TaWMo$_2$N$_4$ (P$\bar{3}$m1, no. 164), at 12 GPa / r2SCAN+SOC / atomic volume 9.9 A^3/atom
HgGaS2 (I4/mcm) / r²SCAN / enthalpy of formation -0.49 eV/atom
LiNi$_2$Sb (Fm$\bar{3}$m, no. 225) / MS2 (remark: doubtful: it includes the strain energy of another functional's geometry) / enthalpy of formation -0.28 eV/atom
rock-salt ScS (Fm-3m) / PBEsol / atomic volume 17.0 A^3/atom; vs expt.: volume = 17.23 Å³/atom (diffraction)
YSc2GaN4 (Pm) / HSE06 / avg. NN distance at the Sc site (4 neighbors) 2.132 angstrom
CaCsSCl (R3m, no. 160) / rVV10 / bulk modulus B 31 GPa
Cd$_3$ZnSe$_3$Te (Cm, no. 8), at 4.5 GPa / r²SCAN (remark: without LO-TO splitting) / top zone-centre optical mode 220 cm⁻¹
LaAlB$_2$O$_6$ (R$\bar{3}$, no. 148) / PBEsol (remark: without LO-TO splitting) / top zone-centre optical mode 1248 cm⁻¹